half-Heusler TaIrGe, (110)-plane biaxial strain: +2.4%
functional: mTASK
theoretical band gap E$_{g}$: 1.33 eV
experiment: unstrained TaIrGe (cubic half-Heusler (LiAlSi-type), F-43m): band gap = 1.64 eV (ceramic, 300 K, UV-vis diffuse reflectance)

ZrSnSSe$_{3}$ (P3m1), P = 2 GPa
functional: r2SCAN+D3(BJ)
theoretical band gap E$_{g}$: 0.62 eV

Hf2ZrRh (P4/mmm), +1.6% uniaxial strain along [110]
functional: HSE06
theoretical band gap E$_{g}$: 0.00 eV

ordered Cd$_{0.5}$Zn$_{0.5}$Se$_{0.5}$Te$_{0.5}$ (Pmm2)
functional: HSE06
theoretical band gap E$_{g}$: 1.45 eV

3C-silicon carbide, shear strain of +2.25% between the [110] and [001] directions
functional: DD-RSH-CAM
theoretical band gap E$_{g}$: 2.33 eV
experiment: unstrained SiC (β, sphalerite, F-43m): band gap = 2.3 eV (298 K)

Rb$_{2}$LaBiSe$_{4}$ (P2/m)
functional: GW (G₀W₀@HSE06)
theoretical band gap E$_{g}$: 2.82 eV

thallous nitrate (R3m)
functional: HSE06
theoretical band gap E$_{g}$: 4.40 eV

ordered Mg$_{0.6}$Hg$_{0.4}$Te (R3m), P = 1 GPa
functional: r2SCAN+SOC
theoretical band gap E$_{g}$: 0.62 eV